Compound & Symmetry & System & Theory & Remark & Result & expt. \\
\hline
CuPN2 & I-42d & - & mTASK & - & hole effective mass mh* harmonically averaged over directions 2.333 m₀; median optical transition energy 9.523 eV & - \\
manganese cobalt silicide (MnCo₂Si) & No. 225 & at the lattice parameters of MnRh₂Si & DFT-PBEsol & - & ΘD (elastic) 428.4 K & unstrained MnCo2Si (Fm-3m): Debye temperature 520 K (calorimetric, low-temperature specific heat) \\
Ca-Pd-Sn-Pb compound Ca₂Pd₂Sn₃Pb & No. 8 & - & DFT (LDA) & - & density of electronic states g(E) within roughly 0.2 eV on either side of the Fermi level 0.377 states/eV per atom & - \\
iridium germanide (IrGe) & No. 216 & - & MACE-MPA-0 (machine-learned potential) & - & volume 20.9 A^3/atom & IrGe (Pnma): volume 15.37 Å³/atom (diffraction) \\
α-Bi₂SeO₅ & - & +3.6% [001]/[100] shear strain & r²SCAN+D3(BJ) & - & average distance from each atom to its closest neighbor 1.928 Å; shortest O–neighbor distance in the first coordination shell 1.695 Å; longest O–neighbour distance in the first coordination sphere 2.451 Å & - \\
Pb2ZnO2Cl2 & C2/m & +3% biaxial strain in the (001) plane, other dimensions held & rev-vdW-DF2 & - & calculated Eg 2.43 eV & - \\
Ir-Co-Pt-Al compound Ir₂Co₃PtAl₂ & No. 47 & ε_biax = -0.5% in the (001) plane & PBEsol+DMFT & - & highest long-lived on-site d-electron moment in the paramagnetic (PM) phase 0.756 Bohr magnetons; largest instantaneous d-electron local moment 1.608 Bohr magnetons; ratio of the quasiparticle effective mass to the band mass 1.800 & - \\
Ga2Al4P5As & P3m1 & - & evGW@r²SCAN & - & calculated smallest direct gap 2.946 eV & - \\
cadmium mercury telluride (Cd₅Hg₂Te₇) & No. 160 & - & Stillinger-Weber (force field) & - & bulk elastic modulus 43 GPa & - \\
Pt-Ni-Pd compound Pt₁₀NiPd & No. 8 & - & PBEsol+DMFT & - & highest long-lived on-site d-electron moment in the paramagnetic (PM) phase 0.610 Bohr magnetons; largest instantaneous d-electron local moment 1.065 Bohr magnetons; ratio of the quasiparticle effective mass to the band mass 1.174 & - \\
scandium ruthenium selenide (Sc₆RuSe₂) & No. 189 & - & OFR2 & - & ΔHf -0.88 eV/atom & - \\
ordered Mg₀.₅Zn₀.₅S & No. 1 & P1 configuration & DFT-HSE06 & - & calculated Eg 3.77 eV & - \\
Fe-Co-Pd-Ni compound Fe₆Co₂PdNi & No. 99 & - & MACE-MPA-0 (machine-learned potential) & without LO-TO splitting & highest phonon wavenumber at q = 0 (without LO–TO splitting) 255 cm-1 & - \\
magnesium hafnium carbide (MgHf₂C) & No. 160 & - & DFT-HSE06 & - & density of electronic states g(E) within roughly 0.2 eV on either side of the Fermi level 0.452 states/eV per atom; mean Fermi velocity ⟨vF⟩ 4.552 10⁵ m/s & - \\
Ta-V-W compound TaVW₂ & No. 225 & - & vdW-DF2 & - & minimum optical phonon frequency ω_min at the Γ point (imaginary modes negative) 142.9 cm-1 & - \\
titanium sulfide (TiS₂) & - & isolated sheet, under an in-plane biaxial strain of +2% & DFT-PBEsol & without LO-TO splitting & highest phonon wavenumber at q = 0 (without LO–TO splitting) 369 cm-1 & - \\